Crystal & Symmetry & System & Theory & Remark & Result & measured \\
\hline
Ta$_{2}$LuLaO$_{8}$ & #5 & $\mathrm{Hf_{Ta}}$ (site 1 of 2), site fraction 1/4 & PBE & doubtful & substitution energy 0.9 eV & - \\
Li$_{2}$RbH$_{3}$ & #164 & (11$\bar{2}$0) surface, d$_{slab}$ = 6.7 Å & PBE & doubtful: the cells may differ in a second way, such as a distortion that only some of them made, so their differences needn't come from the stated change & surface energy -0.2 J/m^2 & - \\
ZnSiN$_{2}$ & #156 & (11$\bar{2}$0) surface, d$_{slab}$ = 4.6 Å & PET-OMat-S (machine-learned potential) & - & surface energy 1.3 J/m^2 & - \\
Ga3AlN3P & Cm & (010) surface, 5.0 Å film & PBEsol & - & VBM depth below vacuum 5.4 eV & - \\
zinc-blende SnGe & - & (110) surface, 6.6 Å thick hydrogen-passivated film & RPBE & - & theoretical minimum direct band gap 1.141 eV & - \\
GaTlTe$_{2}$ & #140 & - & PBE & - & mean atomic volume 32 Å3/atom & volume = 30.48 Å³/atom (diffraction) \\
GaInTe$_{2}$ & #187 & - & rev-vdW-DF2 & - & bulk modulus 23 GPa & - \\
CuPt-ordered InAlP2 & R3m & (11-20) surface, 8.0 Å film & PBE0@PBE & - & VBM depth below vacuum 6.3 eV & - \\
Na4Cl3Br & Immm & Se substituting for Cl (site 1 of 2), under -0.75% of biaxial strain in the (100) plane, 16.7% Se & HSE06 & - & theoretical max. energy gap near E$_{F}$ 2.986 eV; theoretical occupied-unoccupied gap 1.307 eV; net spin magnetic moment per cell 1 Bohr magnetons; max. atomic spin moment m$_{s}$ 0.510 Bohr magnetons & - \\
NbWC & P4/nmm & Ta substituting for Nb, 1 in 8 & r2SCAN & - & substitution energy 0.0 eV & - \\
MoNbTa$_{2}$Ti$_{4}$C$_{8}$ & #6 & - & LAK & doubtful: it includes the strain energy of another functional's geometry & mixing energy relative to Ti$_{2}$TaNbC$_{4}$ and Ti$_{2}$TaMoC$_{4}$ in the R3m structure -1.143 meV/atom & - \\
HfTa4NbC6 & P2/m & O substituting for C (site 1 of 4), 1 in 12 & vdW-DF & - & D(E) averaged from about 0.4 eV below to about 0.4 eV above E$_{F}$ 0.289 states/eV per atom & - \\
Al$_{4}$ZnPt & - & (100) surface slab, around 9 Å in thickness & LDA & - & work function Φ 4.3 eV & - \\
In$_{2}$Sc$_{3}$N$_{5}$ & #12 & neutral $\mathrm{V_{In}}$, vs. pure elements, 30 atoms/cell & MACE-MPA-0 (machine-learned potential) & - & formation energy 2.0 eV & - \\
Mo$_{3}$SeS$_{5}$ & - & nanosheet & PBE & doubtful & VBM depth below vacuum 5.6 eV & - \\
WMgSrBaO$_{6}$ & #216 & - & HSE06@PBE & - & theoretical band gap 4.6 eV & - \\